How well do first-principles methods describe C2H7AgN6O (P21/c)?

### Volume
| source | value | notes |
|---|---|---|
| r2SCAN+rVV10 | 8.85 Å³/atom | calculated |
| experiment | 9.47 Å³/atom | 296 K, diffraction |